Computed values

Task: estimate the DFT (PBEsol) result for Mg₃S₂Se in Immm, No. 71.
Answer: modulus of rigidity (Hill average) 50.93 GPa, VRH-averaged elastic modulus E 124.2 GPa, ν_VRH 0.220, polycrystalline longitudinal sound velocity 6.586 km/s and polycrystalline transverse sound velocity 3.948 km/s

Q: What does DFT (PBEsol) give for Ag₃S₂SbTe₂ in C2, No. 5?
A: The formation energy per atom is 0.0 eV/atom.

Task: estimate the PET-OMAD-S (machine-learned potential) result for Mg₂S₃SeZn₂ in Cmm2, No. 35.
Answer: formation energy per atom -1.1 eV/atom

Q: What does OFR2 give for Fe₂InNb in Fm3̄m, No. 225 ((110) in-plane biaxial strain of +1%)?
A: The near-Fermi-level density of states (DOS, window half-width ≈ 0.2 eV) is 0.255 states/eV per atom, the Fermi velocity averaged over the Fermi surface is 1.377 10⁵ m/s, the ΔE vs. the undeformed cell is 3.062 meV atom⁻¹ and the mean in-plane stress (negative in compression) is 3.720 GPa.

Q: What does LDA (VWN) give for Co₃Si in Pm3̄m, No. 221 ((111) in-plane biaxial strain of +0.75%)?
A: The net magnetization is 0.4 μB/atom.

Task: estimate the SevenNet-l3i5 (machine-learned potential) result for ZrAgGe2 in P4/nmm.
Answer: lowest zone-centre optic mode frequency (negative when imaginary) 62.43 1/cm

Q: What does r2SCAN meta-GGA give for Mo₂Se₆Ti in P3m1, No. 156 ((0001)-plane biaxial strain: -1.5%, cell clamped out of plane)?
A: The computed energy band gap is 0.0 eV.

Q: What does DFT (PBEsol) give for MgGaAlSe3Te in P1?
A: The computed energy band gap is 1.9 eV.

Task: estimate the r2SCAN meta-GGA result for Mg₂SeTe in P3m1, No. 156 (+4.5% shear, axes [0001] and [11̄00]).
Answer: mean nearest-neighbor separation 2.628 angstrom, shortest Mg nearest-neighbour distance 2.573 angstrom and distance from Mg to its farthest first-shell neighbor 2.804 angstrom

In the lab, LiAg2Ge (Fm-3m) shows a volume of 15.82 Å³/atom (diffraction).
Q: What does AM05 give for LiAg2Ge in Fm-3m?
A: The volume is 16 Å3/atom.

Q: What does HISS give for HfRuSi₂Ti in I4̄m2, No. 119?
A: The bulk modulus K is 195 GPa.

Task: estimate the r2SCAN meta-GGA result for ZrMo2O8 in Pmn21 (-1.6% biaxial strain in the (001) plane).
Answer: ε(0) 12